Na2BaMg(PO4)2 (P-3): calculated and measured properties

Volume
- calculated, MACE-MPA-0+D3(BJ) (machine-learned potential): 12.25 Å³/atom
- calculated, DFT (PBE): 12.53 Å³/atom
- calculated, the RPA on the volume (on PBEsol's orbitals): 12.13 Å³/atom
- calculated, PET-MAD-S 1.6 (machine-learned potential): 12.1 Å³/atom
- calculated, r2SCAN meta-GGA: 12.1 Å³/atom
- expt.: 12.17 Å³/atom (diffraction)

Lattice constant a
- calculated, r2SCAN meta-GGA: 5.3 Å
- calculated, DFT (PBE): 5.352 Å
- calculated, HSE06 hybrid DFT: 5.306 Å
- expt.: 5.304 Å (diffraction)

Lattice constant c
- calculated, r2SCAN meta-GGA: 6.966 Å
- calculated, DFT (PBE): 7.069 Å
- calculated, HSE06 hybrid DFT: 7.004 Å
- expt.: 6.992 Å (diffraction)